crystal, space group, theory, formation energy [eV/atom], observed
orthorhombic Ba₄OSeI₄, I222, r2SCAN, -2.3, -
tetragonal lanthanum nickel phosphide (LaNiP), I4₁md, r2SCAN, -1.3, -
LiSnF3, R3m, r2SCAN, -2.7, -
tetragonal cesium nickel fluoride (CsNiF₄), P4/n, r²SCAN+U, -2.3, -
Zr2O, P-3m1, PBEsol, -1.8, -
PtTcF6, C2/m, r2SCAN, -1.9, -
BaNi4BeAs3, Cmcm, r2SCAN, -0.5, -
cubic manganese tungsten oxide (MnWO₄), F4̄3m, PBE, -2.0, "MnWO4 (monoclinic, P2/c): formation enthalpy = -1305 kJ/mol (298 K)"
tetragonal potassium indium tin telluride (KInSnTe₄), I4̄, r2SCAN, -0.6, -
cubic Li-Mg-Au-Sn compound LiMgAuSn, F4̄3m, r2SCAN, -0.3, -
orthorhombic cesium magnesium arsenide (Cs₂MgAs₂), Ibam, r²SCAN+rVV10, -0.5, -
scheelite-type KTcO₄, -, r2SCAN, -1.9, formation enthalpy = -1022 kJ/mol (assessed cycle from measured solution and combustion enthalpies)
hexagonal Hg₃ZnTe₂Cl₄, P6₃mc, r²SCAN+rVV10, -0.8, -
monoclinic lanthanum nickel tungsten oxide (La₂NiWO₆), P2₁/c, r2SCAN, -2.7, -
Cr3(PO4)2, C2, r²SCAN+U, -2.2, -
monoclinic nickel manganese oxide (Ni₃Mn₂O₆), C2, r²SCAN+U, -1.5, -
InSb, C2/m, r2SCAN, 0.0, InSb (F-43m): formation enthalpy = -30.5 kJ/mol
monoclinic copper cobalt fluoride (CuCoF₆), P2/c, r²SCAN+U, -1.9, -
NaBF4, P6422, PBE, -2.9, NaBF4 (Cmcm): formation enthalpy = -1843.5 kJ/mol (298 K)
tetragonal barium tin arsenide (BaSnAs₂), I4̄2d, PBE, -0.6, -
monoclinic Rb₂Sn₂IF₅, Cm, HSE06, -2.3, -
LaCm3O6, C2/m, r2SCAN, -3.5, -
AgAuBr3Cl, Cc, r²SCAN+rVV10, -0.3, -
CsNaMgO2, C2/c, r2SCAN, -1.9, -
tetragonal barium iron niobium oxide (Ba₃FeNbO₇), I4mm, r2SCAN, -2.8, -
orthorhombic potassium cobalt oxide (K₂CoO₃), Cmcm, r2SCAN, -1.3, -
trigonal Ba-Mg-Zn-Bi compound BaMgZnBi₂, P3m1, HSE06+D3, -0.6, -
Rb4OI2, I4/mmm, r2SCAN, -1.5, -
AgNiF6, P-1, PBE, -1.3, -
KLiPtSe3, C2/m, PBE, -0.8, -
hexagonal Nb-Ir-Al compound Nb₂IrAl₃, P6₃/mmc, r2SCAN, -0.7, -
tetragonal silver iron oxide (AgFeO₂), I4̄m2, r²SCAN+U, -1.0, -